Calculated properties

crystal	symmetry	case	functional	remark	result	measured
Ru	Im-3m, no. 229	-	rSCAN	-	density of states within about 0.2 eV of the Fermi level 1.856 states/eV per atom; mean Fermi velocity 3.829 10⁵ m/s	-
LaCrGe3	P63/mmc, no. 194	biaxially strained by +3% in the (11-20) plane	GGA-PBEsol	-	density of states within about 0.2 eV of the Fermi level 0.472 states/eV per atom; spin polarisation near the Fermi level 16.64 %; largest spin moment on one atom 2.207 μB	unstrained LaCrGe3 (hexagonal BaNiO3-type, P63/mmc): ordered moment 1.22 μB (for Cr, neutron diffraction)
FeCo2MnNi4	P-4m2, no. 115	-	r2SCAN+rVV10	-	density of states within about 0.2 eV of the Fermi level 0.660 states/eV per atom; spin polarisation near the Fermi level -56.79 %; largest spin moment on one atom 3.441 μB	-
GaNbS2Se2	P2/m, no. 10	constrained to the GaVS2Se2 lattice	PBE+D3(BJ)	-	density of states within about 0.2 eV of the Fermi level 0.312 states/eV per atom	-
TaWC2	R-3m, no. 166	uniaxial strain ∥ [1-100]: +2.4%	rev-vdW-DF2	doubtful: the k-mesh, or the interpolation on it, may be too coarse	density of states within about 0.2 eV of the Fermi level 0.390 states/eV per atom	-
GaAlNAs	Pmm2, no. 25	-	GGA-PBE	-	density of states within about 0.2 eV of the Fermi level 0.163 states/eV per atom; mean Fermi velocity 4.737 10⁵ m/s	-
BeGeCTe	I212121, no. 24	uniaxial strain ∥ [100]: -2.4%	GGA-PBEsol	-	density of states within about 0.2 eV of the Fermi level 0.169 states/eV per atom; energy relative to the unstrained cell 2.592 meV/atom; uniaxial stress, positive in tension -1.895 GPa	-
C15b MgCu4Sn	-	uniaxial strain ∥ [110]: +0.75%	BLYP	doubtful	density of states within about 0.2 eV of the Fermi level 0.143 states/eV per atom	-
FeVN2Cl2	P-6m2, no. 187	uniaxial strain ∥ [1-100]: -2%	rev-vdW-DF2	-	density of states within about 0.2 eV of the Fermi level 0.429 states/eV per atom; spin polarisation near the Fermi level 17.35 %; largest spin moment on one atom 3.394 μB; energy relative to the unstrained cell 3.065 meV/atom; uniaxial stress, positive in tension -3.179 GPa	-
Cu2Te	I41/amd, no. 141	-	GGA-PBE	doubtful	density of states within about 0.2 eV of the Fermi level 0.043 states/eV per atom	-
MoReS2Se2	P-6m2	-0.8% biaxial strain in the (0001) plane	DFT-LDA	-	density of states within about 0.2 eV of the Fermi level 0.341 states/eV per atom	-
Ge7C	P3m1, no. 156	-	GGA-PBE	doubtful	density of states within about 0.2 eV of the Fermi level 0.074 states/eV per atom	-
MnCo	P-6m2, no. 187	uniaxial strain ∥ [0001]: -1.5%	DFT-LDA	-	density of states within about 0.2 eV of the Fermi level 1.202 states/eV per atom; mean Fermi velocity 3.351 10⁵ m/s; energy relative to the unstrained cell 3.869 meV/atom; uniaxial stress, positive in tension -8.575 GPa	-
Nd2CuO4	I4/mmm, no. 139	-	PW91	-	density of states within about 0.2 eV of the Fermi level 0.764 states/eV per atom; spin polarisation near the Fermi level 90.38 %; largest spin moment on one atom 2.842 μB	ordered moment 1.3 μB (for Nd, roughly, at 0.4 K, by neutron scattering, on a single crystal)
LuNiFeO4	R3m, no. 160	biaxially strained by +2.4% in the (0001) plane	GGA-PBE	doubtful	density of states within about 0.2 eV of the Fermi level 0.711 states/eV per atom; spin polarisation near the Fermi level -71.09 %; energy relative to the unstrained cell 7.937 meV/atom	-
MnCoNi6	P4/mmm	-	revPBE	-	density of states within about 0.2 eV of the Fermi level 1.116 states/eV per atom; spin polarisation near the Fermi level -67.08 %; largest spin moment on one atom 3.310 μB	-